Computed values

orthorhombic Zn2SSe (010) in Pmc21, orthorhombic, slab thickness = 6.7 Å; PBE+D3(BJ); electron affinity 3.69 eV
cubic Li3As in Fm-3m, cubic, neutral Li vacancy (V_Li) (next to 8 Li), Li-rich limit, 64-atom supercell; DFT (LDA) (remark: doubtful: it includes the strain energy of another functional's geometry); defect formation energy 0.88 eV
rhombohedral BiSbSeTe2 in R3m, rhombohedral, 2D slab, 2 monolayers; HSE06@PBE; calculated band gap 0.76 eV
hexagonal ReTiSi (10-10) in P-62m, hexagonal, slab thickness = 7.8 Å; DFT-PBEsol; work function 4.60 eV
monoclinic CdMg3O4 (010) in C2/m, monoclinic, slab thickness = 7.7 Å; DFT-PBE; calculated band gap 0.83 eV
galena (PbS); PW91; calculated band gap 0.50 eV [experiment: band gap 0.41 eV (bulk)]
orthorhombic NbV2TiO8 in Pmmm, orthorhombic; DFT-PBEsol; energy of formation -2.66 eV per atom
tetragonal LiOH in P4/nmm, tetragonal; DFT (LDA); volume 8.0 Å³ per atom [experiment: volume 9.08 Å³/atom (diffraction)]
trigonal In4Se3S in P3m1, trigonal; optB86b-vdW (remark: doubtful: it includes the strain energy of another functional's geometry); energy of formation -0.51 eV per atom
AuPdZn2 in Fm-3m, (110) surface, 4.4 Å film; DFT (LDA); work function 4.63 eV
NbTiO4, (100)-oriented film, ~10 Å thick ({110} of the parent tetragonal lattice), outermost O replaced by Se; DFT-PBE; net moment 0.10 μB per atom
rutile GeO2, Ag substituting for Ge (Ag_Ge), dopant: Ag, 12.5%; DFT-PBE; lattice constant a 4.561 Å; lattice constant c 2.927 Å; mean distance from the doped site to its 6 nearest neighbours 2.043 Å; change in volume per atom 4.037 %